{"compound": "Ti2Ru3Al3", "space_group": "P-4m2", "system": "ε_biax = +1.6% in the (100) plane", "method": "DFT-r2SCAN", "theoretical electronic band gap [eV]": 0.00}
{"compound": "YNbO4", "space_group": "P2_1", "system": "under uniaxial strain of +0.75% in the [001] direction", "method": "DFT-PBEsol", "theoretical electronic band gap [eV]": 2.66, "measured": "unstrained YNbO4 (C2/c): optical gap = 4.3 eV (luminescence excitation spectrum)"}
{"compound": "Pb2SbNbTe6", "space_group": "P-3m1", "method": "DFT-HSE06", "theoretical electronic band gap [eV]": 0.00}
{"compound": "ordered PbZr0.5Ti0.5O3", "space_group": "Pmm2", "system": "Pmm2 starting configuration", "method": "DFT-HSE06", "theoretical electronic band gap [eV]": 3.66}
{"compound": "orthorhombic NaBF4", "system": "ε_biax = +2% in the (001) plane", "method": "DFT-PBEsol", "theoretical electronic band gap [eV]": 7.66}
{"compound": "GaBSb2", "space_group": "P-4m2", "method": "r2SCAN0", "theoretical electronic band gap [eV]": 1.04}
{"compound": "ordered Si0.5Ge2.5N4", "space_group": "Pm", "method": "HSE06@PBE", "theoretical electronic band gap [eV]": 4.03}
{"compound": "Na3Cl2Br", "space_group": "I4/mmm", "system": "(110) biaxial strain, ε_∥ = +3%, ε_⊥ = 0", "method": "PW91", "theoretical electronic band gap [eV]": 4.44}
{"compound": "Ga2AlSb3", "space_group": "P3m1", "system": "ε_biax = +2% in the (10-10) plane", "method": "DFT-r2SCAN", "theoretical electronic band gap [eV]": 0.35}
{"compound": "WSe2", "space_group": "R3m", "system": "constrained to the WS2 lattice", "method": "HSE06@PBE", "theoretical electronic band gap [eV]": 1.10, "measured": "unstrained WSe2 (layer-type, P63/mmc): band gap = 1.2 eV"}
{"compound": "berndtite (SnS2)", "space_group": "P-3m1", "method": "GW (G0W0@PBE)", "theoretical electronic band gap [eV]": 2.12, "measured": "band gap = 2.22 eV (hexagonal, 300 K)"}
{"compound": "RbBr", "space_group": "Fm-3m", "system": "constrained to the RbCl lattice", "method": "LAK", "theoretical electronic band gap [eV]": 5.35, "measured": "unstrained RbBr (Fm-3m): band gap = 7.2 eV"}
{"compound": "Mn3SSe2", "space_group": "C2/m", "system": "ε_biax = +4.5% in the (010) plane", "method": "DFT-PBE", "theoretical electronic band gap [eV]": 0.28}
{"compound": "ordered PbTi0.5Hf0.5O3", "space_group": "P4/mmm", "system": "at a pressure of 4 GPa", "method": "DFT-PBEsol", "theoretical electronic band gap [eV]": 1.61}
{"compound": "Pt2Mo-type VNi2", "space_group": "Immm", "method": "TPSS", "theoretical electronic band gap [eV]": 0.00}
{"compound": "ordered Sn0.25Ge0.25Si0.5O2", "space_group": "C2", "system": "under uniaxial strain of -1.6% in the [100] direction", "method": "HSE06@PBE", "theoretical electronic band gap [eV]": 5.34}
{"compound": "MgZnO2", "space_group": "Pmc21", "system": "+0.8% uniaxial strain along [100]", "method": "HSE06@PBE", "theoretical electronic band gap [eV]": 3.85, "measured": "Mg0.5Zn0.5O (alloy): band gap = 4.5 eV (film, metastable solid solution)"}
{"compound": "RuAg", "space_group": "P4/mmm", "system": "constrained to the RuIr lattice", "method": "DFT-PBEsol", "theoretical electronic band gap [eV]": 0.00}
{"compound": "zinc-blende ZnTe", "method": "GW (G0W0@PBE)", "theoretical electronic band gap [eV]": 2.07, "measured": "band gap = 2.25 eV (sphalerite, at Γ)"}
{"compound": "Ta2Nb4C3", "space_group": "Cm", "method": "DFT-PBE", "theoretical electronic band gap [eV]": 0.00}
{"compound": "Y3InN4", "space_group": "R-3m", "system": "at 20 GPa", "method": "DFT-PBE", "theoretical electronic band gap [eV]": 0.83}
{"compound": "Hf3ZrSe8", "space_group": "P-1", "method": "DFT (LDA)", "theoretical electronic band gap [eV]": 0.36}
{"compound": "ordered Ba0.5Sr0.5HfO3", "space_group": "Pmm2", "system": "under uniaxial strain of +1.2% in the [001] direction", "method": "DFT-PBE", "theoretical electronic band gap [eV]": 3.66}
{"compound": "Na3In2F5", "space_group": "I4/mmm", "method": "PW91", "theoretical electronic band gap [eV]": 1.76}